Calculated properties

Q: What does PBE give for NbTl3Se4 (I-43m)?
A: The average volume per atom is 32 A^3/atom.

Task: estimate the optB88-vdW result for the (11-20) surface of ordered GaP0.5Sb0.5 (R-3m) (t_film = 7.4 Å).
Answer: density of states N(E) averaged over approximately E_F ± 0.2 eV 0.413 states/eV per atom

Task: estimate the PBE result for ScZrGa2 (Pmmm).
Answer: density of states N(E) averaged over approximately E_F ± 0.2 eV 0.785 states/eV per atom and ⟨v_F⟩ 3.455 10⁵ m/s

Q: What does LDA give for the (10-10) surface of TaMoN2 (P-3m1) (9.9 Å film)?
A: The specific surface energy is 2.5 J/m2.

Task: estimate the PBEsol result for BeTe (F-43m).
Answer: ε_∞ (isotropic average) 7.540, long-wavelength refractive index n_∞ averaged over polarisation directions 2.746 and optical anisotropy Δn (n_e − n_o) 0.000
In the lab, BeTe (F-43m) shows an electronic permittivity of 6.9 and a refractive index of 2.65 (at 589 nm).

Task: estimate the EAM (force field) result for the (0001) surface of alpha-Ti (t_film = 6.9 Å).
Answer: specific surface energy 1.3 J/m2
In experiments on Ti (P63/mmc), the mean surface energy is 1.7 J/m².

Q: What does PBEsol+D3(BJ) give for a substitutional bismuth atom in trigonal Te (P3221) (1 out of 27) (remark: doubtful: it includes the strain energy of another functional's geometry)?
A: The energy of substitution is -0.2 eV.

Task: estimate the r²SCAN+rVV10 result for a sheet of Ga2TeS (remark: doubtful).
Answer: E_vac − E_CBM 3.7 eV

Task: estimate the PBE result for the (010) surface of NiMnP (Pnma) (t_film = 6.9 Å).
Answer: electron work function 4.4 eV

Task: estimate the HSE03 result for the (110) surface of Pb2TeS (P4/mmm) (9.4 Å film).
Answer: E_vac − E_CBM 3.9 eV

Q: What does PBEsol give for AlGaIn2As2P2 (P1)?
A: The cell length a is 4.081 Å, the lattice parameter b is 7.076 Å and the c-axis lattice parameter is 14.12 Å.

Task: estimate the LDA result for an indium-on-cadmium substitution in Zn5CdSTe5 (P3m1) (1 out of 4) (remark: doubtful: the moment doesn't fit the electron count, so bands are partly filled on this k-mesh).
Answer: total spin magnetic moment of the cell 0.553 Bohr magnetons and largest local spin magnetic moment μ_spin 0.153 Bohr magnetons